DFT results

According to HSE06, Zr₂CoSi₂ in C2/m (-3% uniaxial strain along [100]) has a volume of 15 Å³ per atom.

According to HSE06+D3(BJ), Ga₂SeS in P3m1 has a volume of 22 Å³ per atom.

According to PBEsol, ZnTa₂O₆ in P4₂/mnm has a volume of 11 Å³ per atom. Measurements on ZnTa2O6 (Pbcn) find a volume of 11.32 Å³/atom (diffraction).

At the r2SCAN+rVV10 level, CaB₂O₄ in Cccm shows a volume of 9 Å³ per atom. In experiments on CaB2O4 (Pccn), the volume is 10.35 Å³/atom (diffraction).

At the PET-OMAD-S+D3(BJ) (machine-learned potential) level, CTe₂ in Ibam (remark: doubtful: it relaxed to a cell whose proportions differ from the given one's by over 8%) shows a volume of 26 Å³ per atom.

According to vdW-DF2, LaPtIrP₂ in I-4m2 has a volume of 20 Å³ per atom.

According to PBEsol, Th₃P₄ in R-3m has a volume of 24 Å³ per atom. In the lab, Th3P4 (I-43d) shows a volume of 22.72 Å³/atom (diffraction).

At the HSE06 level, LiZr₃ in P6₃/mmc shows a volume of 21 Å³ per atom.

At the PBEsol level, Sr₂ZnCd₃Al₂Si₂ in C2 shows a volume of 22 Å³ per atom.

At the PBEsol level, PbTiSe₃ in P4mm shows a volume of 27 Å³ per atom.

At the PBEsol level, LaPtGe₃ in I4mm (+3% uniaxial strain along [001]) shows a volume of 20 Å³ per atom.

According to HISS, Mo₃AlGa₂Sb₃ in Fmm2 (-0.8% biaxial strain in the (100) plane) has a volume of 16 Å³ per atom.

According to PBEsol, Ir₄Ni in R-3m (-1% biaxial strain in the (0001) plane) has a volume of 13 Å³ per atom.

According to PET-MAD-S 1.6 (machine-learned potential), ScAlN₂ in C2/m has a volume of 12 Å³ per atom.

According to MACE-MPA-0 (machine-learned potential), Ca₅B₃O₉F in Cm (+0.75% uniaxial strain along [010]) has a volume of 13 Å³ per atom. Experimentally, unstrained Ca5B3O9F (Cm) has a volume of 12.59 Å³/atom (diffraction).

At the HSE06 level, RuAuBi2O6 in R3 (remark: doubtful) shows a volume of 14 Å³ per atom.

According to optB86b-vdW, Pb₄CdS₃Se₂ in I4mm has a volume of 26 Å³ per atom.

According to PET-OMat-S (machine-learned potential), La₂Rh in P-3m1 has a volume of 34 Å³ per atom.

At the r2SCAN level, TaRh in P4/mmm shows a volume of 16 Å³ per atom.

According to HSE06, Ag₃CoAl₄ in P4/mmm has a volume of 15 Å³ per atom.

At the SevenNet-0 (machine-learned potential) level, PdCuZn₂ in Fm-3m shows a volume of 14 Å³ per atom.

At the MS-PBEl level, ZrAuGaSn in P-1 shows a volume of 19 Å³ per atom.

According to AM05, TaPtAl2 in Cmmm has a volume of 15 Å³ per atom.

According to HSE06, SiGe7 in P-4m2 (-2% uniaxial strain along [110]) has a volume of 22 Å³ per atom.

According to PET-OMat-S (machine-learned potential), Hf₃MoZr₂C₂N₄ in Amm2 has a volume of 12 Å³ per atom.

According to PET-OMat-S (machine-learned potential), Mg₃Y₆Cu₂Ni in Cmmm has a volume of 24 Å³ per atom.

At the r2SCAN level, LaY₃Pd₄O₁₀ in Pm (+1.2% biaxial strain in the (001) plane) shows a volume of 13 Å³ per atom.

At the PBEsol level, Ga₂Al₂AsSb₃ in P3m1 (-2% biaxial strain in the (11-20) plane) shows a volume of 27 Å³ per atom.

At the SOGGA level, V2TiMoSi4 in Pmm2 shows a volume of 14 Å³ per atom.

According to r2SCAN+SOC, ZrAgPdAu in Pmmm has a volume of 18 Å³ per atom.

At the PBEsol level, TaTiW₆ in P4/mmm shows a volume of 16 Å³ per atom.

According to r2SCAN, Cu₂SnTe₃ in Imm2 (-1.6% biaxial strain in the (001) plane) has a volume of 28 Å³ per atom.